Mg2VF8 in No. 121 by r2SCAN => largest atomic spin magnetic moment 0.990 μB
Rb5Co2FeO6 in No. 122 by r2SCAN => largest atomic spin magnetic moment 3.820 μB
NaCl-type gadolinium bismuthide by r²SCAN+D4 => largest atomic spin magnetic moment 6.795 μB
SrMn3Cr4O12 in No. 204 by r2SCAN => largest atomic spin magnetic moment 3.840 μB
erbium arsenide in No. 225 by WC (remark: not the ground state) => largest atomic spin magnetic moment 2.633 μB
VTaO4 in No. 36, at 5 GPa by r²SCAN+rVV10 => largest atomic spin magnetic moment 1.889 μB
AlBi2FeO6 in No. 146 by PBE => largest atomic spin magnetic moment 3.957 μB
BiCrO2F2 in No. 15 by PBE+U => largest atomic spin magnetic moment 2.900 μB
CaBe3Co in No. 63 by PBE => largest atomic spin magnetic moment 0.000 μB
CoZnO2 in No. 8 by PBE => largest atomic spin magnetic moment 2.378 μB
ordered NiHf0.5Ti0.5O3 in No. 146 by mBJ => largest atomic spin magnetic moment 1.796 μB
tricobalt tetraoxide in No. 227 by PBE => largest atomic spin magnetic moment 2.170 μB; vs expt.: ordered moment = 3.02 μB (normal spinel, for Co)